Calculated properties

formula, symmetry, case, method, remark, result, measured
Rb2AgCoCl6, "P-3m1, trigonal", -, TM, doubtful, hole mass (harmonic mean over directions) 3.236 m_e, -
BaPbTiSnO6, Pmmm, -, SevenNet-l3i5+D3(BJ) (machine-learned potential), -, bulk modulus 159 GPa, -
LaRhSi3, "I4mm, tetragonal", "neutral Rh vacancy defect, 25-atom cell", PBEsol, -, density of states within about 0.4 eV of the Fermi level 0.359 states/eV per atom, -
Ba2SeH2, "P-3m1, trigonal", -, r2SCAN, -, hole mass (harmonic mean over directions) 0.709 m_e, -
Ti5Nb, "Amm2, orthorhombic", "(010) surface plane, 8.2 Å film", HSE06, -, work function 3.35 eV, -
ErPd2In, "Fm-3m, cubic", "neutral Pd vacancy defect, 32-atom cell", PBEsol, -, mean outward shift of the defect site's first shell of neighbours -0.031 Å; largest shift of a host atom 0.109 Å, -
Hf4GaSnN2, "P-6m2, hexagonal", "neutral O interstitial, 32-atom cell, from the pure elements", HSE06, doubtful: it includes the strain energy of another functional's geometry, formation energy -2.79 eV, -
SrGe2O5, C2/c, "In substituting for Ge (6-fold site), 1 in 8", HSE06, doubtful: it includes the strain energy of another functional's geometry, substitution energy 2.62 eV, -
ScFe4P2, "P42/mnm, tetragonal", "(100) surface plane, 10.2 Å film", PBEsol, -, surface energy 2.79 J/m2, -
MnFe2Ga, "Immm, orthorhombic", "(010) surface plane, 4.0 Å film", HSE06, -, net magnetic moment 2.45 μB/atom, -
Co2PtPd, P4/nmm, "(100) surface, 4.0 Å film", PBEsol+DMFT, -, largest lasting moment of a d shell in the paramagnet 1.884 μB; largest instantaneous moment of a d shell 2.083 μB, -
CaCoSb2, "P4/nmm, tetragonal", -, PET-OMat-S (machine-learned potential), -, formation energy -0.46 eV/atom, -
ReOF2, -, "neutral Re vacancy defect in a sheet, 32-atom cell, from the pure elements", r2SCAN, doubtful, formation energy 2.96 eV, -
Ga6Al2NP7, "R3m, rhombohedral", "Te at the P position (site 3 of 7), 1 in 21", r2SCAN, -, substitution energy 1.34 eV, -
BaLaCuS2Se, Cmcm, "Cl substituting for Se, 1 in 6", HSE06, doubtful: it includes the strain energy of another functional's geometry, substitution energy 0.65 eV, -
Ga2AlN3, "Pm, monoclinic", "neutral N vacancy defect (site 3 of 6), 24-atom cell", LDA, -, calculated widest gap near the Fermi level 1.577 eV; calculated gap between filled and empty levels 0.000 eV, "Ga2AlN3 (alloy, P63mc): band gap = 4.09 eV (film, photoluminescence peak)"
Zr3GeSi, "C2/m, monoclinic", "neutral Zr vacancy defect (next to 2 Ge and 4 Si), 30-atom cell", PBEsol, -, density of states within about 0.4 eV of the Fermi level 0.713 states/eV per atom, -
MgV2O4, "R3m, rhombohedral", -, r2SCAN+rVV10, -, density of states within about 0.4 eV of the Fermi level 0.332 states/eV per atom; spin polarisation near the Fermi level 99.97 %; largest spin moment on one atom 1.631 μB, "MgV2O4 (tetragonally distorted spinel, I-4m2): ordered moment = 0.47 μB (for V, neutron diffraction)"
Cd2Mg3HgZn2S8, C2, -, HSE06, -, calculated band gap 2.77 eV, -
Be8Se5O3, "Cm, monoclinic", -, TASK, -, calculated band gap 3.31 eV, -
LaAg2Sn2, "P4/nmm, tetragonal", "In at the Sn position (4-fold site), 12.5% In", PBEsol, -, density of states within about 0.4 eV of the Fermi level 0.407 states/eV per atom, -
CrRh, "P4/mmm, tetragonal", "(110) surface plane, 9.2 Å film", r2SCAN, -, work function 4.50 eV, -
SrRuRhSi2, "I-4m2, tetragonal", -, LDA, doubtful: it includes the strain energy of another functional's geometry, formation energy -0.86 eV/atom, -
LiNbO3-type magnesium titanium trioxide, -, "Bi at the Ti position, 1 in 8", optB88-vdW, -, net spin moment of the cell 1 μB; largest spin moment on one atom 0.161 μB, -